Computed values

crystal; space group; system; experiment; functional; remark; result
ZrTi3Si8; Amm2; -0.8% uniaxial strain along [010]; -; DFT-r2SCAN; -; "a 7.190 Å; b-axis length 3.545 Å; cell length c 13.94 Å; ρ_calc 4.293 g/cc; average nearest-neighbor distance 2.498 Å; distance from titanium to the closest atom in its first coordination shell 2.579 Å"
LuFe2Pb2; I4/mmm; -; -; DFT-PBEsol; -; "ρ_calc 11.43 g/cc; average nearest-neighbor distance 2.730 Å; a 3.446 Å; cell length c 17.15 Å; Lu-site bond length averaged over the 8 nearest neighbours 3.224 Å"
h-BN; P63/mmc; under uniaxial strain of +3% in the [1-100] direction, other dimensions fixed; BN (hexagonal (layered), P63/mmc): smallest direct gap 6.42 eV (film, 300 K, photocurrent excitation spectroscopy); DFT-PBEsol; -; computed direct gap Eg,dir 3.317 eV
MnSnNP; P3m1; +1% uniaxial strain along [1-100], other dimensions held; -; DFT-PBE; -; "electronic DOS in a window of about ±0.2 eV centered on the Fermi energy 0.497 states/eV per atom; Fermi velocity averaged over the Fermi surface 3.197 10⁵ m/s; DOS spin polarization near EF -21.45 %; maximum local spin moment 2.517 Bohr magnetons"
HfSSe; -; sheet, +0.8% uniaxial strain along a shortest lattice vector; -; DFT-PBEsol; doubtful; IP 5.67 eV
Fe2Pt3Pd3; P4mm; -; -; DFT-PBE; -; total magnetic moment per atom 1.08 Bohr magnetons per atom
BaBeS4; P21/c; -; -; DFT-PBE; -; Ba-site bond length averaged over the 6 nearest neighbours 3.124 Å
1T'-TaTe2; C2/m; -; volume 26.32 Å³/atom (diffraction); DFT (LDA); -; mean atomic volume 25.1 A^3/atom
WCrO4; Cmmm; -; -; DFT-PBE; -; computed band-gap energy 0.00 eV
SnPbSi6; P-42m; -; -; MACE-MPA-0 (machine-learned potential); -; E_form 0.21 eV per atom
ordered Sn0.875Ge0.125; P-43m; -1.5% isotropic strain within the (110) plane; -; DFT (LDA); -; mean atomic volume 30.9 A^3/atom
Pb5Sn2S5Se2; R3m; -; -; PET-OMAD-S (machine-learned potential); -; E_form -0.52 eV per atom
AgAsSe2; P3m1; -; AgAsSe2 (rocksalt (B1), Fm-3m): band gap 0.9 eV; HSE06@PBE; -; computed band-gap energy 0.77 eV
GeSi2O6; C222; -; -; DFT-PBE; doubtful; orientationally averaged effective hole mass (harmonic average) 2.648 m_0
Ba2OBr2; Cmmm; -; -; RPBE; -; me* 0.72 m_0
ordered Sc0.5Al0.5N; P4/mmm; -1.6% isotropic strain within the (110) plane; -; GW (G0W0@PBEsol); -; computed direct gap Eg,dir 1.714 eV
wurtzite CdTe; -; -; -; Stillinger-Weber (force field); -; lowest zone-centre optic mode frequency (negative when imaginary) 53.46 1/cm
baddeleyite-type TiO2; -; under 7.5 GPa; TiO2 (P21/c) at ambient pressure: volume 8.68 Å³/atom (diffraction); DFT (LDA); -; mean atomic volume 9.0 A^3/atom
LiPdGa2; Fm-3m; -; volume 13.87 Å³/atom (diffraction); AM05; -; mean atomic volume 14.2 A^3/atom
NiCoAl; F-43m; -2.25% biaxial strain in the (001) plane; -; PW91; -; total magnetic moment per atom 0.37 Bohr magnetons per atom
S; P3121; -; S (Fddd): volume 25.76 Å³/atom (298 K, diffraction); DFT-PBE; doubtful; mean atomic volume 32.3 A^3/atom
orthorhombic MgSiN2; -; -1.2% isotropic strain within the (010) plane; -; PET-OMat-S (machine-learned potential); -; mean atomic volume 10.7 A^3/atom
La2RuVO6; P4/mmm; under 7.5 GPa; -; DFT-PBE; doubtful; total magnetic moment per atom 0.11 Bohr magnetons per atom
NbWS2Se2; -; sheet, in-plane εxx = εyy = +1.5%; -; RPBE; -; electronic DOS in a window of about ±0.2 eV centered on the Fermi energy 0.484 states/eV per atom